First-principles data

Task: estimate the PET-OMat-S (machine-learned potential) result for HfMoN$_2$ [No. 187].
Answer: incompressibility 250 GPa

Task: estimate the PBE result for Ni$_3$ZnSi [No. 221].
Answer: density of electronic states g(E) within roughly 0.2 eV on either side of the Fermi level 0.600 states/eV per atom

Q: What does PBE give for an atomically thin sheet of vanadium(IV) selenide (+1.6% biaxial strain in its plane) (remark: not the ground state; doubtful)?
A: The density of electronic states g(E) within roughly 0.2 eV on either side of the Fermi level is 0.483 states/eV per atom.

Task: estimate the SevenNet-l3i5 (machine-learned potential) result for CdZnSn2O6 [R3] (remark: without LO-TO splitting).
Answer: maximum zone-center phonon frequency (no LO-TO splitting) 580 cm^-1

Task: estimate the optB86b-vdW result for germanium(IV) nitride [No. 220] (remark: doubtful: it includes the strain energy of another functional's geometry).
Answer: formation energy from the elements -0.14 eV atom⁻¹
In experiments on Ge3N4 (phase not stated), the formation enthalpy is -68.2 kJ/mol (298 K).

Task: estimate the r2SCAN+D3(BJ) result for GeC [P-6m2].
Answer: formation energy from the elements 1.62 eV atom⁻¹

Task: estimate the HSEsol result for Sn3Si [P3m1] (remark: doubtful: the step to a band edge, which was taken from another method's bands, may not hold here).
Answer: calculated minimum direct band gap 0.327 eV

Task: estimate the PET-OMat-S (machine-learned potential) result for HfVO$_4$ [No. 26].
Answer: G$_{VRH}$ 24.01 GPa, Young's modulus (Voigt–Reuss–Hill average) 65.30 GPa, Poisson's ratio from the Hill-averaged bulk and shear moduli 0.360, polycrystalline P-wave velocity 5.010 km s⁻¹, shear sound speed (polycrystalline) 2.346 km s⁻¹ and Debye temperature (elastic) 296.7 K

Q: What does PBE give for RbLiNb2O6 [R32]?
A: The calculated energy band gap is 1.73 eV.

Task: estimate the PBE+U result for Cu$_3$V$_2$CoO$_6$ [No. 5].
Answer: formation energy from the elements -1.63 eV atom⁻¹

Q: What does PBE give for CuAu-ordered AlGaAs$_2$ [No. 115] (+3% biaxial strain in the (110) plane, other dimensions held)?
A: The E(ε) − E(0) is 17.81 meV atom⁻¹ and the average in-plane normal stress (+ tensile, − compressive) is 3.854 GPa.

Task: estimate the PET-MAD-S 1.6 (machine-learned potential) result for anhydrous sodium sulfate-V (+2% uniaxial strain along [100]).
Answer: atomic volume 12.5 Å³ per atom
Experimentally, unstrained Na2SO4 (Fddd) has a volume of 12.67 Å³/atom (diffraction).